Computed values

## ordered ZnS₀.₅Se₀.₅ in P3m1, biaxially strained by +2% in the (0001) plane, cell otherwise fixed
Stillinger-Weber (force field) results
remark: without LO-TO splitting
highest Γ-point phonon frequency: 429 1/cm

## In₃ScO₆ in R-3, R-3 ordered phase, 12% dissimilar pairs
DFT-PBE results
calculated E_g: 2.1 eV

## In₅Sb₄Bi in I-4m2
PET-OMAD-S (machine-learned potential) results
c44: 27.37 GPa

## MnCoNi in P3m1, +3% biaxial strain in the (0001) plane
DFT (LDA) results
magnetic moment: 0.0 Bohr magnetons per atom

## MgAlGaO₄ in Imma
DFT (LDA) results
formation energy from the elements: -2.8 eV/atom

## ordered Sn₀.₃₇₅Ge₀.₆₂₅ in Cm
DFT-r2SCAN results
remark: doubtful: it includes the strain energy of another functional's geometry
formation energy from the elements: 0.1 eV/atom

## TiNbAl₆ in Cmmm
DFT-PBEsol results
V/N: 16 A^3/atom

## ordered In₀.₂₅Sc₀.₂₅Al₀.₅N in Pmm2
DFT-PBE results
m_e*: 0.21 m₀

## MoSeTe, isolated sheet
DFT-HSE06 results
calculated E_g: 1.8 eV

## Cd3HgSe4 in R-3m
WC results
remark: doubtful
near-Fermi-level density of states (DOS, window half-width ≈ 0.2 eV): 0.380 states/eV per atom

## WVSe2Te2 in P3m1
DFT-PBEsol results
near-Fermi-level density of states (DOS, window half-width ≈ 0.4 eV): 0.349 states/eV per atom
spin polarization ratio near the Fermi energy: -22.47 %
largest on-site spin moment: 0.764 μB

## ordered ScTa₀.₅Nb₀.₅O₄ in P2
DFT-HSE06 results
calculated minimum direct energy gap: 5.242 eV

## InN in F-43m
GFN1-xTB (tight binding) results
empirical-model Hv: 4.655 GPa
speed of sound (longitudinal, polycrystalline): 4.393 km/s
transverse elastic wave velocity in the polycrystal: 2.240 km/s
Debye temperature Θ_D from the average sound velocity: 288.3 K
measured: InN (P63mc): nanoindentation hardness 8.8 GPa (295 K, nanoindentation on the basal faces), Debye temperature 660 K (298 K)

## TiO₂ in P4₂/nmc
vdW-DF-cx results
remark: doubtful: the cell is unstable against strain in DFT
c11: 304.8 GPa
c12: 330.1 GPa
c13: 71.90 GPa
c33: 210.6 GPa
c44: -142.9 GPa

## WMoO6 in Cmm2
DFT-r2SCAN results
remark: doubtful
m_h* (harmonic average over directions): 1.665 m₀

## PbFe₂ZrO₆ in R3, -1% [0001] uniaxial strain
SevenNet-0 (machine-learned potential) results
strain energy: 0.515 meV/atom
longitudinal stress in uniaxial tension (+) or compression (−): -1.315 GPa